Compound & Space group & measured & Theory & Incompressibility [GPa] \\
\hline
GdBi$_{11}$O$_{12}$(SO$_{3}$)$_{6}$ & P1 & - & r²SCAN & 61 \\
Ir$_{3}$PdSi$_{2}$ & P$\bar{4}$m2 & - & r²SCAN & 248 \\
cubic scandium(III) nitride & - & bulk modulus = 221 GPa (powder, synchrotron XRD in a diamond anvil cell to 53.9 GPa) & GGA-PBEsol & 214 \\
KV$_{5}$O$_{8}$ & C2/m & - & r²SCAN & 105 \\
hafnium germanate (HfGeO$_{4}$) & I4$_{1}$/amd & HfGeO4 (I41/a): bulk modulus = 242 GPa & r²SCAN & 222 \\
Na$_{2}$Ni$_{3}$O$_{7}$ & P$\bar{1}$ & - & r2SCAN+U & 93 \\
L12 CoPt$_{3}$ & - & - & r²SCAN & 243 \\
ScTiCN & R3m & - & r²SCAN & 229 \\
MgNiAl$_{6}$Nb$_{2}$V$_{6}$O$_{32}$ & R3 & - & r2SCAN+rVV10 & 63 \\
BaFeN$_{2}$ & Cmce & - & r²SCAN & 88 \\
Cd$_{6}$Te$_{5}$S & P31m & - & r2SCAN+rVV10 & 45 \\
TaMo$_{7}$Ge$_{8}$Si$_{8}$ & P4mm & - & r²SCAN & 183 \\
WMoO$_{6}$ & P$\bar{6}$ & - & r²SCAN & 44 \\
Co2ZrGe & Pnma & - & r²SCAN & 149 \\
Cu$_{3}$TiTe$_{4}$ & P$\bar{4}$3m & - & r2SCAN+rVV10 & 35 \\
Cs$_{2}$DyLuSe$_{2}$S$_{2}$ & Pm & - & r2SCAN+rVV10 & 45 \\
Ac$_{3}$GeS$_{2}$ & I4/mmm & - & r²SCAN & 64 \\
KLi$_{3}$Nb$_{4}$O$_{8}$ & P$\bar{3}$m1 & - & r²SCAN & 163 \\
KNdS$_{2}$ & R$\bar{3}$m & - & r2SCAN+rVV10 & 45 \\
Zr$_{6}$AlGe & Fm$\bar{3}$m & - & r²SCAN & 106 \\
Li$_{5}$AlH$_{2}$F$_{6}$ & P4$_{3}$32 & - & r²SCAN & 50 \\
CrB2 & Pmmn & CrB2 (P6/mmm): bulk modulus = 230 GPa (powder, high-pressure X-ray diffraction) & r²SCAN & 225 \\
Ti5TaBi2 & P4/mmm & - & r²SCAN & 119 \\
Hf$_{9}$N$_{10}$ & C2/m & - & r²SCAN & 256 \\